DFT results

Within GAM, IrPdCuAl (F-43m) ([110] axis strained uniaxially by +1%) is found to have a theoretical band gap of 0.00 eV.
Within HSE06+D3(BJ), NbSnS2Se2 (P-3m1) (biaxial ε_∥ = +1.2%, (0001) plane) is found to have a theoretical band gap of 0.00 eV.
Zr4InC2Se (P-6m2) was studied in HSE06, where its theoretical band gap equals 0.00 eV.
Within LDA, CuPt (P4/mmm) is found to have a theoretical band gap of 0.00 eV.
Within HSE12s, Sc2Ru3Ga (Cmmm) is found to have a theoretical band gap of 0.00 eV.
Within LDA, Heusler MnCo2Ti (Fm-3m) (with the lattice vectors of MnCo2Sn) is found to have a theoretical band gap of 0.00 eV.
H2HgNCl (Pmma) (+1% strain along the [010] axis, no transverse cell relaxation) was studied in DD-r²SCANH, where its theoretical band gap equals 4.99 eV.
Within r²SCAN+D3(BJ), V3HfCN3 (I4mm) is found to have a theoretical band gap of 0.00 eV.
Experiment gives SrCl2 (Fm-3m) a band gap of 7.5 eV (Cl K and L2). SrCl2 (P42/mnm) was studied in HSE06, where its theoretical band gap equals 6.62 eV.
TaIr2Ni (P4/mmm) was studied in PBEsol, where its theoretical band gap equals 0.00 eV.
Within HLE17, thoreaulite (SnTa2O6) is found to have a theoretical band gap of 2.25 eV.
Within r²SCAN+SOC, IrCoCuAl (F-43m) is found to have a theoretical band gap of 0.00 eV.
Within HSE06, CuAg8 (I4/mmm) is found to have a theoretical band gap of 0.00 eV.
Within HSE06, NbVO5 (Pmn21) (biaxial ε_∥ = +2.4%, (001) plane) is found to have a theoretical band gap of 3.35 eV.
In the lab, unstrained Cs2SnCl2I2 (I4/mmm) shows an optical gap of 2.62 eV. Within HISS+SOC, Cs2SnCl2I2 (I4/mmm) (+1.6% equibiaxial strain in (100), other strain components zero) is found to have a theoretical band gap of 2.18 eV.
Within HSE06, ZrRuNiIn (F-43m) is found to have a theoretical band gap of 0.00 eV.
Within LDA, ZrAgGa (Amm2) is found to have a theoretical band gap of 0.00 eV.
Within HSE06, Sc3AlC (Cmmm) is found to have a theoretical band gap of 0.00 eV.
Within rMS-RPBEl, Pd2Si3 (P63/mmc) is found to have a theoretical band gap of 0.00 eV.
Within HISS, La2YMoO6 (P1) (remark: not the ground state) is found to have a theoretical band gap of 3.59 eV.
In experiments on CdSe0.6Te0.4 (hexagonal, P63mc), the band gap is 1.55 eV (film, optical absorption). Within HSE06, Cd5Se3Te2 (Imm2) is found to have a theoretical band gap of 1.30 eV.
ordered Mg0.6Zn0.2Cd0.2 (Imm2) (at a pressure of 1 GPa) was studied in HSE06, where its theoretical band gap equals 0.00 eV.
Experimentally, Kr (solid, Fm-3m) at ambient pressure has a band gap of 11.7 eV. Within HSE06+D3, Kr (P63/mmc) (at a pressure of 1 GPa) is found to have a theoretical band gap of 8.75 eV.
BaAg2Br8 (I422) was studied in PBEsol, where its theoretical band gap equals 0.00 eV.
Within rSCAN, Ge3S5Se (Cm) is found to have a theoretical band gap of 0.50 eV.
As measured, unstrained MgGeO3 (Pbca) has an optical gap of 5.68 eV (polycrystal, 295 K, diffuse reflectance). MgGeO3 ilmenite ([0001] axis strained uniaxially by -2%) was studied in AM05, where its theoretical band gap equals 4.03 eV.
PbVAsO6 (P312) was studied in r²SCAN, where its theoretical band gap equals 0.59 eV.
Measurements on unstrained SiP (Cmc21) find a band gap of 1.71 eV. Within HSE06+D3(BJ), SiP (P-3m1) (-1% biaxial strain in the (0001) plane) is found to have a theoretical band gap of 1.08 eV.
Ge5Si (I-4m2) (+0.8% biaxial strain in the (001) plane) was studied in HSE06, where its theoretical band gap equals 0.94 eV.
As measured, NaSbTe2 (alloy, Fm-3m) has a band gap of 0.47 eV. NaSbTe2 (R-3m) was studied in PBEsol+D3, where its theoretical band gap equals 0.67 eV.
Within r²SCAN, Be3ZnS2Se2 (R3m) (biaxial ε_∥ = -3%, (0001) plane) is found to have a theoretical band gap of 1.74 eV.
Within B3LYP, Mg2Zn2SeTe3 (Cm) (with the lattice vectors of Mg2Zn2STe3) is found to have a theoretical band gap of 2.65 eV.